Relaxed structures from a DFT study of Mg on La's site in La2O3 (P-3m1)

They can include metastable forms and reference structures, such as a clean host or a free molecule. Learned potentials proposed many of the starting structures, and made any amorphous part.

A periodic cell (La23MgO36, net moment 1 μB), relaxed in HSE06:
60
Lattice="7.8705 0 -6.1266 -3.9353 6.8161 -6.1266 3.9353 6.8161 6.1266" pbc="T T T"
O 1.893 5.837 -8.367
O 5.909 5.758 -8.35
O 3.806 9.012 -8.235
La 3.902 4.575 -7.657
La 5.822 7.954 -7.617
La 1.964 7.941 -7.335
O 5.627 3.714 -6.286
O 2.02 3.476 -6.108
O 7.87 6.731 -6.058
O 3.916 6.8 -6.12
O -0.064 6.881 -6.082
O 5.815 10.26 -6.11
O 6.385 1.185 -4.839
La 3.993 2.305 -4.697
La 5.943 5.602 -4.626
La -1.994 5.749 -4.582
La -0.101 9.104 -4.557
La 7.887 9.055 -4.568
La 5.873 12.467 -4.625
La 1.969 5.639 -4.531
La 3.941 9.099 -4.539
Mg 7.932 2.263 -4.11
O 7.925 4.29 -4.043
O 5.899 7.943 -3.965
O 1.947 7.958 -3.963
O -2.142 8.065 -3.969
O 7.85 11.348 -3.974
O -0.035 4.548 -3.935
O 3.928 4.525 -3.915
O 3.891 11.36 -3.906
O 4.148 2.155 -2.341
O 5.979 5.666 -2.216
O 7.877 9.05 -2.154
O -0.005 2.284 -2.115
O 1.949 5.685 -2.142
O 9.784 5.691 -2.15
O -0.052 9.052 -2.112
O 3.935 9.094 -2.134
O 1.94 12.547 -2.129
La 2.051 1.237 -1.533
La 3.977 4.506 -1.509
La 7.855 4.491 -1.522
La -0.048 4.556 -1.47
La 1.965 7.942 -1.5
La 5.909 7.911 -1.522
La -0.017 11.333 -1.51
La 3.9 11.394 -1.502
La 9.865 7.975 -1.394
O 2.33 3.374 -0.196
O -0.05 13.454 -0.076
O 5.875 3.424 0.003
O 3.998 6.792 -0.004
O 1.967 10.228 -0.035
O 7.786 6.8 0.071
La 5.885 5.73 1.54
La 3.924 9.098 1.54
La 1.937 5.647 1.552
O 3.918 4.548 2.237
O 1.988 7.936 2.161
O 5.923 8.034 2.17

A periodic cell (La23MgO36, charge -1), relaxed in HSE06:
60
Lattice="7.8705 0 -6.1266 -3.9353 6.8161 -6.1266 3.9353 6.8161 6.1266" pbc="T T T"
O 1.917 5.739 -8.312
O 5.928 5.743 -8.332
O 3.937 9.095 -8.043
La 3.942 4.549 -7.63
La 5.906 7.943 -7.596
La 1.959 7.96 -7.597
O 5.687 3.562 -6.284
O 3.91 6.741 -6.117
O 7.874 6.707 -6.077
O -0.1 6.873 -6.077
O 5.989 10.25 -6.115
La 4.031 2.257 -4.605
La 5.933 5.592 -4.605
La 1.958 5.672 -4.601
La -2.007 5.772 -4.605
La -0.093 9.109 -4.608
La 3.93 9.088 -4.642
La 7.879 9.092 -4.603
La 5.972 12.572 -4.608
O 6.127 1.268 -3.967
O 7.87 4.295 -3.967
O -0.033 4.543 -3.968
O 5.892 7.929 -4.01
O 1.949 7.969 -4.011
O -2.188 8.083 -3.966
O 3.959 11.366 -4.015
Mg 7.873 2.277 -3.947
O 3.926 4.528 -3.94
O 7.889 11.361 -3.928
O 3.974 2.221 -2.211
O 0 2.27 -2.156
O 1.94 5.705 -2.207
O 5.974 5.697 -2.18
O 9.775 5.677 -2.205
O -0.024 9.021 -2.187
O 3.931 9.092 -2.233
O 7.859 9.054 -2.203
O 2.002 12.509 -2.21
La 3.933 11.354 -1.552
La 1.965 1.16 -1.498
La -0.016 4.528 -1.497
La 3.929 4.537 -1.509
La 7.882 4.556 -1.468
La 1.976 7.954 -1.548
La 5.893 7.967 -1.549
La 9.851 7.954 -1.499
La -0.005 11.365 -1.506
O 2.211 3.514 -0.159
O 3.961 6.848 -0.055
O 1.962 10.172 -0.053
O 5.851 10.249 -0.061
O -0.014 13.35 -0.132
O 5.842 3.46 0.013
O 7.971 6.881 0.047
La 1.909 5.613 1.524
La 5.898 5.691 1.524
La 3.932 9.089 1.509
O 3.924 4.563 2.186
O 1.979 7.927 2.161
O 5.92 7.982 2.152

A periodic cell (La23MgO36, net moment 1 μB), relaxed in HSE06:
60
Lattice="7.8705 0 -6.1266 -3.9353 6.8161 -6.1266 3.9353 6.8161 6.1266" pbc="T T T"
O 1.881 5.728 -8.317
O 5.95 5.719 -8.323
O 3.948 9.105 -8.062
La 3.924 4.561 -7.642
La 1.993 7.949 -7.601
La 5.875 7.909 -7.589
O 5.666 3.529 -6.314
O 3.904 6.756 -6.159
O 7.882 6.712 -6.08
O -0.078 6.869 -6.084
O 5.971 10.278 -6.105
La 4.062 2.26 -4.637
La 5.955 5.6 -4.603
La -1.941 5.722 -4.564
La 1.978 5.657 -4.599
La -0.098 9.081 -4.631
La 3.895 9.088 -4.621
La 7.854 9.106 -4.62
La 5.877 12.52 -4.567
O 6.19 1.222 -4.056
O 7.903 4.308 -3.977
O -0.01 4.526 -3.953
O 3.951 4.532 -3.96
O 5.87 7.935 -4.028
O -2.205 8.042 -4.006
O 1.936 7.955 -3.993
O 3.902 11.366 -3.963
O 7.878 11.402 -3.964
Mg 7.893 2.29 -3.948
O 4.036 2.224 -2.25
O 0.009 2.255 -2.154
O 1.956 5.69 -2.199
O 5.991 5.707 -2.192
O 9.836 5.705 -2.156
O -0.049 9.021 -2.176
O 3.91 9.082 -2.207
O 7.826 9.08 -2.233
O 1.916 12.531 -2.143
La 5.88 7.97 -1.552
La 2.036 1.216 -1.538
La 0.014 4.51 -1.471
La 3.962 4.538 -1.521
La 7.896 4.574 -1.467
La 1.965 7.923 -1.538
La 9.797 8.023 -1.532
La -0.019 11.258 -1.535
La 3.89 11.351 -1.509
O 2.245 3.484 -0.188
O 1.94 10.201 -0.062
O 5.85 10.251 -0.06
O 0.008 13.511 -0.11
O 5.842 3.458 0.022
O 3.97 6.822 -0.011
O 7.951 6.865 0.04
La 1.929 5.633 1.54
La 5.86 5.694 1.541
La 3.951 9.074 1.518
O 3.911 4.521 2.213
O 1.961 7.949 2.156
O 5.946 7.988 2.152

A periodic cell (La23MgO36, charge +3), relaxed in HSE06 with forces of up to 0.32 eV/Å left:
60
Lattice="7.8705 0 -6.1266 -3.9353 6.8161 -6.1266 3.9353 6.8161 6.1266" pbc="T T T"
O 5.905 5.529 -8.155
O 1.893 5.667 -8.14
La 3.814 4.56 -7.601
La 5.965 7.847 -7.519
La 1.822 7.936 -7.479
O 2.206 10.16 -6.354
O 5.634 10.124 -6.32
O 7.785 6.869 -6.096
O -0.058 6.971 -6.135
O 3.991 6.982 -6.113
O 7.743 0.081 -6.014
O 6.596 3.308 -5.696
O 7.513 4.148 -4.981
Mg 7.773 1.602 -4.595
La 1.943 5.7 -4.589
La 5.792 5.914 -4.561
La 3.882 9.139 -4.559
La 4.006 2.233 -4.515
La -2.047 5.626 -4.505
La -0.228 9.02 -4.52
La 7.984 9.068 -4.533
La 5.844 12.537 -4.466
O 3.973 4.553 -4.093
O 0 4.576 -3.988
O 1.885 7.982 -3.972
O 5.931 8.098 -3.874
O 7.781 11.339 -3.877
O -2.255 7.896 -3.789
O 3.883 11.376 -3.847
O 6.05 1.113 -3.733
O 7.877 3.549 -3.747
O 9.811 5.624 -2.289
O 0.028 2.283 -2.211
O 3.951 2.279 -2.216
O 2.021 5.696 -2.207
O 5.988 5.77 -2.239
O -0.06 9.03 -2.122
O 3.899 9.065 -2.053
O 1.88 12.526 -2.08
O 8.022 9.109 -1.992
La 9.95 7.814 -1.556
La 1.98 1.176 -1.468
La 0.118 4.515 -1.537
La 4.007 4.545 -1.53
La 1.936 7.953 -1.528
La 5.944 8.034 -1.454
La -0.046 11.291 -1.488
La 3.839 11.344 -1.428
La 7.881 4.655 -1.328
O 2.3 3.513 -0.097
O 8.005 6.696 0.034
O 5.893 10.168 -0.002
O 3.942 6.65 0.133
O 1.854 10.25 0.065
La 2.114 5.609 1.437
La 3.982 9.084 1.52
La 5.865 5.696 1.629
O 2.022 7.89 2.146
O 3.976 4.461 2.234
O 5.976 7.957 2.175

A periodic cell (La23MgO36, charge +2, net moment 1 μB), relaxed in HSE06 with forces of up to 0.19 eV/Å left:
60
Lattice="7.8705 0 -6.1266 -3.9353 6.8161 -6.1266 3.9353 6.8161 6.1266" pbc="T T T"
O 1.891 5.834 -8.41
O 3.804 8.948 -8.355
O 5.882 5.65 -8.266
La 3.8 4.648 -7.717
La 5.833 7.888 -7.606
La 1.939 7.96 -7.338
O 5.719 3.482 -6.225
O 2.034 3.485 -6.053
O -0.011 6.846 -6.085
O 3.892 6.796 -6.143
O 7.825 6.756 -6.071
O 5.746 10.291 -6.065
O 7.017 0.956 -5.278
La 3.77 2.332 -4.69
La 5.777 12.42 -4.677
La 5.941 5.697 -4.586
La 7.86 9.088 -4.58
La -1.966 5.692 -4.54
La 1.979 5.675 -4.52
La -0.064 9.093 -4.536
La 3.915 9.129 -4.515
Mg 8.155 2.271 -4.178
O 7.868 4.253 -4.154
O 7.802 11.387 -3.989
O -0.009 4.566 -3.899
O 3.963 4.57 -3.928
O -2.03 7.993 -3.938
O 1.951 7.975 -3.922
O 5.881 7.966 -3.931
O 3.837 11.385 -3.883
O 4.098 2.155 -2.358
O 9.75 5.637 -2.171
O 6.024 5.705 -2.188
O -0.041 2.285 -2.123
O 1.972 5.694 -2.12
O -0.059 9.068 -2.068
O 3.936 9.128 -2.09
O 7.865 9.135 -2.14
O 1.875 12.572 -2.069
La 7.834 4.386 -1.583
La 2.015 1.258 -1.498
La 0.039 4.542 -1.466
La 3.993 4.518 -1.515
La 9.809 7.932 -1.506
La 1.966 7.957 -1.477
La 5.887 7.957 -1.508
La -0.043 11.316 -1.514
La 3.847 11.436 -1.48
O 2.288 3.388 -0.171
O 5.916 3.392 -0.036
O 3.99 6.776 0.004
O 11.713 6.817 0.022
O 1.959 10.265 0.035
O 7.921 6.947 0.202
La 1.93 5.624 1.516
La 5.834 5.745 1.571
La 3.861 9.117 1.561
O 1.932 7.914 2.146
O 3.913 4.54 2.24
O 5.841 8.027 2.198

A periodic cell (La23MgO36, charge +1), relaxed in DD-RSH-CAM with forces of up to 0.15 eV/Å left:
60
Lattice="7.8705 0 -6.1266 -3.9353 6.8161 -6.1266 3.9353 6.8161 6.1266" pbc="T T T"
O 1.874 5.832 -8.437
O 3.804 8.956 -8.369
O 5.891 5.707 -8.314
La 3.876 4.582 -7.691
La 5.825 7.908 -7.617
La 1.948 7.937 -7.362
O 5.507 3.586 -6.19
O 3.876 6.822 -6.154
O 1.98 10.176 -6.153
O 7.824 6.733 -6.057
O -0.004 6.865 -6.086
O 5.737 10.267 -6.07
O 2.015 3.514 -6.04
O 7.055 0.916 -5.268
La 3.806 2.403 -4.734
La 5.799 12.393 -4.667
La 5.934 5.575 -4.612
La -1.974 5.715 -4.555
La 7.831 9.043 -4.584
La 1.947 5.685 -4.498
La -0.059 9.106 -4.532
La 3.91 9.091 -4.533
Mg 8.152 2.28 -4.179
O 7.956 4.266 -4.087
O 5.858 7.905 -3.962
O 7.835 11.351 -4.023
O -0.039 4.567 -3.89
O 3.909 4.607 -3.87
O -2.034 8.02 -3.94
O 1.938 7.973 -3.891
O 3.843 11.362 -3.901
O 4.111 2.167 -2.376
O 6.026 5.656 -2.19
O 7.803 9.065 -2.198
O -0.04 2.305 -2.104
O 1.921 5.689 -2.091
O 9.78 5.682 -2.129
O -0.056 9.089 -2.056
O 3.939 9.107 -2.112
O 1.911 12.581 -2.085
La 7.858 4.398 -1.588
La 5.865 7.902 -1.554
La 2.039 1.274 -1.53
La 3.973 4.516 -1.494
La -0.03 4.555 -1.451
La 1.959 7.955 -1.469
La 9.789 8.011 -1.453
La -0.014 11.341 -1.509
La 3.88 11.419 -1.5
O 2.333 3.346 -0.16
O 3.997 6.766 0
O 11.749 6.806 0.027
O 1.99 10.262 -0.011
O 7.942 6.958 0.212
La 1.95 5.654 1.558
La 5.862 5.768 1.578
La 3.867 9.13 1.566
O 1.94 7.938 2.154
O 5.836 8.037 2.19
O 3.932 4.559 2.254

A periodic cell (La23MgO36, net moment 1 μB), relaxed in DD-RSH-CAM with forces of up to 0.10 eV/Å left:
60
Lattice="7.8705 0 -6.1266 -3.9353 6.8161 -6.1266 3.9353 6.8161 6.1266" pbc="T T T"
O 1.882 5.841 -8.364
O 5.924 5.754 -8.359
O 3.796 9.02 -8.209
La 3.901 4.581 -7.657
La 5.788 7.952 -7.627
La 1.954 7.951 -7.337
O 5.65 3.719 -6.304
O 1.975 3.539 -6.167
O 5.825 10.237 -6.152
O 3.914 6.793 -6.146
O -0.086 6.902 -6.071
O 7.904 6.682 -6.036
O 6.269 1.213 -4.725
La 4.063 2.283 -4.67
La 5.963 5.603 -4.619
La -1.965 5.745 -4.575
La -0.133 9.081 -4.573
La 7.89 9.069 -4.573
La 5.849 12.513 -4.597
La 1.988 5.626 -4.534
La 3.938 9.104 -4.54
Mg 7.857 2.244 -4.061
O 7.924 4.283 -4.008
O 1.953 7.955 -3.985
O 5.903 7.954 -3.977
O -2.198 8.055 -3.963
O 7.839 11.381 -4.003
O -0.029 4.542 -3.945
O 3.944 4.528 -3.922
O 3.902 11.369 -3.901
O 4.147 2.171 -2.327
O 1.953 5.676 -2.151
O 5.983 5.686 -2.221
O 7.882 9.068 -2.166
O -0.008 2.289 -2.122
O 9.81 5.709 -2.114
O -0.061 9.01 -2.129
O 3.927 9.086 -2.146
O 1.92 12.535 -2.102
La 2.064 1.249 -1.544
La 3.982 4.507 -1.514
La 7.856 4.503 -1.506
La -0.055 4.563 -1.48
La 1.965 7.93 -1.518
La 5.918 7.917 -1.526
La -0.024 11.265 -1.525
La 3.907 11.378 -1.503
La 9.854 8.002 -1.42
O 2.375 3.351 -0.187
O 0.122 13.504 -0.163
O 5.89 3.453 0.003
O 4.008 6.79 0.011
O 1.936 10.179 -0.041
O 7.767 6.793 0.055
La 3.933 9.085 1.545
La 1.93 5.646 1.576
La 5.871 5.724 1.553
O 3.91 4.521 2.25
O 1.986 7.938 2.178
O 5.932 8.03 2.169

A periodic cell (La23MgO36, charge -1), relaxed in DD-RSH-CAM with forces of up to 0.10 eV/Å left:
60
Lattice="7.8705 0 -6.1266 -3.9353 6.8161 -6.1266 3.9353 6.8161 6.1266" pbc="T T T"
O 1.916 5.741 -8.313
O 5.928 5.745 -8.333
O 3.937 9.095 -8.043
La 3.943 4.55 -7.638
La 5.904 7.945 -7.602
La 1.961 7.961 -7.602
O 5.682 3.567 -6.285
O 3.909 6.74 -6.117
O 7.873 6.704 -6.077
O -0.102 6.875 -6.077
O 5.99 10.25 -6.115
La 4.034 2.257 -4.598
La 5.934 5.59 -4.597
La 1.958 5.672 -4.595
La -2.01 5.775 -4.599
La -0.095 9.109 -4.602
La 3.931 9.088 -4.639
La 7.879 9.093 -4.597
La 5.974 12.572 -4.602
O 6.131 1.269 -3.962
O 7.87 4.291 -3.963
O -0.035 4.543 -3.968
O 5.892 7.928 -4.01
O 1.95 7.97 -4.01
O -2.192 8.085 -3.961
O 3.959 11.366 -4.015
Mg 7.873 2.277 -3.935
O 3.926 4.528 -3.94
O 7.889 11.36 -3.926
O 3.975 2.221 -2.213
O -0.001 2.269 -2.158
O 1.939 5.705 -2.208
O 5.975 5.697 -2.179
O 9.775 5.677 -2.206
O -0.024 9.02 -2.188
O 3.932 9.092 -2.236
O 7.858 9.054 -2.204
O 2.003 12.51 -2.211
La 1.977 7.954 -1.554
La 5.892 7.966 -1.557
La 3.933 11.354 -1.56
La 1.967 1.161 -1.505
La -0.018 4.528 -1.505
La 3.928 4.537 -1.515
La 7.882 4.554 -1.473
La 9.85 7.954 -1.506
La -0.004 11.365 -1.513
O 2.216 3.515 -0.161
O 3.962 6.848 -0.054
O 1.96 10.17 -0.053
O 5.85 10.25 -0.063
O -0.015 13.343 -0.131
O 5.842 3.462 0.014
O 7.974 6.883 0.048
La 1.909 5.611 1.53
La 5.898 5.69 1.532
La 3.931 9.089 1.514
O 3.923 4.563 2.187
O 1.979 7.926 2.162
O 5.92 7.982 2.152

A periodic cell (La23MgO36, net moment 1 μB), relaxed in DD-RSH-CAM with forces of up to 0.19 eV/Å left:
60
Lattice="7.8705 0 -6.1266 -3.9353 6.8161 -6.1266 3.9353 6.8161 6.1266" pbc="T T T"
O 1.882 5.728 -8.315
O 5.95 5.723 -8.325
O 3.948 9.107 -8.049
La 3.931 4.556 -7.64
La 1.99 7.948 -7.604
La 5.876 7.911 -7.588
O 5.654 3.526 -6.311
O 3.898 6.752 -6.166
O 7.886 6.691 -6.078
O -0.096 6.872 -6.079
O 5.984 10.29 -6.106
La 4.072 2.259 -4.631
La 5.953 5.6 -4.604
La -1.937 5.728 -4.552
La 1.981 5.654 -4.599
La -0.106 9.076 -4.635
La 3.899 9.09 -4.622
La 7.852 9.109 -4.622
La 5.872 12.527 -4.554
O 6.19 1.228 -4.022
O 7.903 4.302 -3.96
O -0.011 4.524 -3.958
O 3.953 4.534 -3.952
O 5.87 7.933 -4.027
O -2.21 8.045 -3.977
O 1.941 7.954 -3.995
O 3.902 11.368 -3.966
O 7.878 11.408 -3.963
Mg 7.892 2.288 -3.915
O 4.034 2.222 -2.252
O 0.01 2.257 -2.165
O 1.956 5.691 -2.206
O 5.993 5.706 -2.196
O 9.838 5.705 -2.163
O -0.047 9.019 -2.18
O 3.908 9.081 -2.216
O 7.825 9.077 -2.243
O 1.913 12.53 -2.148
La 5.878 7.971 -1.558
La 2.044 1.217 -1.549
La 0.01 4.512 -1.491
La 3.955 4.526 -1.514
La 7.901 4.574 -1.465
La 1.964 7.925 -1.545
La 9.793 8.025 -1.549
La -0.018 11.252 -1.547
La 3.89 11.354 -1.521
O 2.248 3.481 -0.191
O 1.934 10.205 -0.068
O 5.841 10.255 -0.064
O 0.009 13.527 -0.109
O 5.849 3.461 0.023
O 3.974 6.819 -0.015
O 7.97 6.873 0.041
La 1.931 5.627 1.542
La 5.856 5.693 1.544
La 3.951 9.069 1.512
O 3.909 4.516 2.21
O 1.959 7.947 2.154
O 5.947 7.988 2.154

A periodic cell (La23MgO36, charge +3), relaxed in DD-RSH-CAM with forces of up to 0.35 eV/Å left:
60
Lattice="7.8705 0 -6.1266 -3.9353 6.8161 -6.1266 3.9353 6.8161 6.1266" pbc="T T T"
O 5.945 5.586 -8.249
O 1.916 5.652 -8.079
La 3.893 4.536 -7.602
La 5.974 7.832 -7.476
La 1.806 7.945 -7.431
O 2.272 10.124 -6.34
O 5.687 10.094 -6.282
O 2.135 3.291 -6.055
O 7.83 6.73 -6.086
O 4.039 6.911 -6.094
O -0.099 7.023 -6.091
O 7.761 0.182 -5.972
O 5.83 3.295 -5.965
O 7.163 3.587 -5.601
La 2.045 5.72 -4.585
Mg 7.785 1.615 -4.529
La 3.975 2.271 -4.464
La -2.018 5.678 -4.52
La 5.921 5.775 -4.525
La -0.207 9.042 -4.485
La 3.944 9.115 -4.536
La 7.982 9.074 -4.53
La 5.882 12.584 -4.391
O 7.363 3.633 -4.201
O 0.051 4.61 -4.056
O 1.93 8.005 -3.964
O 4.005 4.588 -3.949
O 5.956 8.01 -3.897
O 7.812 11.363 -3.9
O 3.915 11.385 -3.838
O 6.081 1.124 -3.656
O -2.273 8.002 -3.729
O 9.79 5.602 -2.285
O 0.016 2.339 -2.196
O 2.068 5.735 -2.212
O 6.076 5.737 -2.195
O 3.934 2.289 -2.146
O -0.034 9.017 -2.083
O 7.999 9.084 -2.105
O 3.957 9.082 -2.037
O 1.899 12.53 -2.026
La 0.158 4.608 -1.615
La 9.943 7.867 -1.553
La 4.042 4.563 -1.499
La 1.983 7.976 -1.529
La 5.989 8.023 -1.475
La -0.042 11.279 -1.469
La 1.953 1.206 -1.425
La 3.849 11.352 -1.418
La 7.917 4.705 -1.188
O 2.314 3.595 -0.026
O 1.884 10.25 0.043
O 8.021 6.707 0.068
O 3.979 6.65 0.155
La 2.15 5.638 1.431
La 4.004 9.096 1.538
La 5.879 5.719 1.698
O 2.048 7.916 2.141
O 4.009 4.47 2.285
O 5.941 7.948 2.259

A periodic cell (La23MgO36, charge +2, net moment 1 μB), relaxed in DD-RSH-CAM with forces of up to 0.21 eV/Å left:
60
Lattice="7.8705 0 -6.1266 -3.9353 6.8161 -6.1266 3.9353 6.8161 6.1266" pbc="T T T"
O 1.887 5.831 -8.417
O 3.807 8.939 -8.354
O 5.874 5.648 -8.27
La 3.784 4.653 -7.727
La 5.834 7.884 -7.608
La 1.932 7.959 -7.34
O 5.731 3.488 -6.222
O 7.821 6.736 -6.063
O 3.887 6.795 -6.15
O -0.015 6.854 -6.091
O 5.736 10.299 -6.064
O 2.041 3.485 -6.05
O 7.029 0.946 -5.279
La 3.751 2.34 -4.684
La 5.775 12.421 -4.682
La 5.952 5.693 -4.568
La 7.862 9.089 -4.569
La -1.969 5.692 -4.54
La 1.98 5.679 -4.522
La -0.063 9.089 -4.536
La 3.915 9.134 -4.515
Mg 8.149 2.255 -4.162
O 7.885 4.238 -4.132
O 7.802 11.387 -3.99
O -0.012 4.567 -3.902
O 3.966 4.58 -3.926
O -2.034 7.996 -3.933
O 1.953 7.979 -3.921
O 5.882 7.964 -3.933
O 3.83 11.388 -3.885
O 4.091 2.157 -2.36
O 9.756 5.639 -2.166
O 6.034 5.705 -2.187
O -0.044 2.289 -2.124
O 1.973 5.696 -2.13
O -0.057 9.064 -2.069
O 3.935 9.131 -2.096
O 7.865 9.137 -2.136
O 1.873 12.57 -2.075
La 7.836 4.379 -1.591
La 2.016 1.263 -1.505
La 3.992 4.519 -1.515
La 0.042 4.552 -1.483
La 9.809 7.929 -1.499
La 1.971 7.952 -1.481
La 5.883 7.953 -1.518
La -0.044 11.312 -1.516
La 3.846 11.44 -1.486
O 2.305 3.389 -0.176
O 5.921 3.382 -0.05
O 4 6.774 0
O 11.714 6.815 0.025
O 1.958 10.262 0.035
O 7.933 6.976 0.22
La 1.933 5.623 1.523
La 5.827 5.751 1.573
La 3.851 9.116 1.563
O 3.916 4.535 2.244
O 1.929 7.913 2.155
O 5.831 8.03 2.199

A periodic cell (La23MgO36, charge +3), relaxed in HSE06 with forces of up to 0.51 eV/Å left:
60
Lattice="7.8705 0 -6.1266 -3.9353 6.8161 -6.1266 3.9353 6.8161 6.1266" pbc="T T T"
O 5.9 5.589 -8.252
O 1.903 5.676 -8.145
La 3.846 4.568 -7.602
La 5.966 7.847 -7.495
La 1.831 7.937 -7.454
O 2.214 10.137 -6.318
O 5.665 10.124 -6.281
O 2.045 3.369 -6.1
O 7.771 6.745 -6.103
O -0.054 6.975 -6.103
O 3.994 6.971 -6.146
O 7.752 0.034 -5.998
O 6.128 3.52 -5.872
O 7.451 3.316 -5.403
Mg 7.825 1.485 -4.58
La 1.979 5.697 -4.563
La 4 2.276 -4.497
La -2.023 5.636 -4.529
La 5.888 5.836 -4.519
La -0.183 9.038 -4.49
La 3.914 9.12 -4.528
La 7.964 9.086 -4.518
La 5.852 12.556 -4.433
O 7.726 4.077 -4.202
O 0.013 4.57 -3.992
O 3.988 4.582 -4.013
O 1.923 7.977 -3.934
O 5.944 8.065 -3.861
O 7.782 11.349 -3.885
O 3.891 11.38 -3.85
O -2.251 7.979 -3.76
O 6.107 1.181 -3.713
O 9.767 5.593 -2.287
O 0.003 2.288 -2.162
O 3.957 2.27 -2.196
O 2.005 5.694 -2.175
O 6.035 5.757 -2.191
O -0.035 9.031 -2.068
O 1.903 12.541 -2.051
O 3.921 9.079 -2.027
O 8.011 9.104 -2.037
La 9.917 7.824 -1.562
La 1.988 1.204 -1.451
La 0.061 4.566 -1.541
La 4.012 4.556 -1.498
La 1.963 7.944 -1.501
La -0.042 11.306 -1.462
La 5.953 8.034 -1.439
La 3.852 11.353 -1.424
La 7.881 4.667 -1.247
O 2.384 3.507 -0.031
O 8.027 6.704 0.044
O 3.975 6.669 0.115
O 1.874 10.273 0.098
La 2.08 5.58 1.447
La 3.973 9.08 1.545
La 5.856 5.711 1.663
O 2.011 7.883 2.145
O 5.961 7.969 2.205
O 3.979 4.48 2.281

A periodic cell (La23MgO36, charge +3), relaxed in DD-RSH-CAM with forces of up to 0.30 eV/Å left:
60
Lattice="7.8705 0 -6.1266 -3.9353 6.8161 -6.1266 3.9353 6.8161 6.1266" pbc="T T T"
O 1.875 5.682 -8.156
O 5.882 5.502 -8.15
La 3.776 4.557 -7.625
La 1.81 7.948 -7.472
La 5.948 7.853 -7.518
O 2.239 10.141 -6.372
O 5.601 10.065 -6.358
O 7.736 6.91 -6.117
O -0.065 6.986 -6.138
O 3.979 6.959 -6.097
O 7.733 0.125 -6
O 6.693 3.376 -5.595
O 7.559 4.221 -4.886
Mg 7.783 1.628 -4.581
La 1.932 5.699 -4.577
La 5.768 5.926 -4.592
La 3.876 9.136 -4.565
La 3.991 2.247 -4.503
La -2.071 5.617 -4.491
La -0.245 9.017 -4.524
La 7.975 9.049 -4.527
La 5.841 12.581 -4.458
O 3.966 4.551 -4.084
O -0.019 4.571 -3.984
O 1.88 7.982 -3.972
O 5.913 8.09 -3.867
O 7.753 11.333 -3.897
O 3.891 11.371 -3.852
O 8.111 3.542 -3.799
O -2.257 7.869 -3.784
O 6.056 1.151 -3.726
O 9.833 5.619 -2.28
O 6.011 5.753 -2.276
O 0.012 2.285 -2.201
O 3.934 2.276 -2.218
O 2 5.695 -2.199
O -0.071 9.03 -2.14
O 1.886 12.531 -2.077
O 3.892 9.059 -2.05
O 8.012 9.098 -1.991
La 9.942 7.795 -1.562
La 1.967 1.177 -1.468
La 0.098 4.516 -1.523
La 3.999 4.551 -1.541
La 1.918 7.955 -1.538
La 5.937 8.023 -1.47
La -0.033 11.276 -1.499
La 3.839 11.334 -1.445
La 7.891 4.64 -1.336
O 2.322 3.517 -0.1
O 8.013 6.678 0.026
O 5.895 10.173 -0.01
O 3.963 6.62 0.134
O 1.829 10.233 0.054
La 2.137 5.581 1.435
La 3.971 9.082 1.532
La 5.874 5.704 1.636
O 2.02 7.876 2.14
O 3.995 4.457 2.238
O 5.967 7.964 2.18
